DFT results

When In₂(TeO₃)₃ (No. 176) is calculated with PBEsol, the mean atomic volume is 23.1 Å^3/atom.

We ran r2SCAN on BiSbO4 (Pnna) and found that its mean atomic volume is 13.5 Å^3/atom. Experimentally, BiSbO4 (C2/c) has a volume of 12.86 Å³/atom (293 K, diffraction).

When PbLaRhTiO₆ (No. 7) is calculated with HSE06, the computed minimum direct band gap is 2.76 eV.

We ran r2SCAN on BaSrCa₄Ru₈Si₈ (No. 123) and found that its elongation of the crystal's equilibrium form is 1, its flatness of the Wulff construction is 3.42, its area fraction of the dominant facet family in the Wulff shape is 63 %, its average surface energy of the equilibrium crystal shape is 0.90 J/m2, its E_f of a 5 nm nanoparticle is -0.525 eV atom⁻¹ and its equilibrium morphology sphericity is 0.72.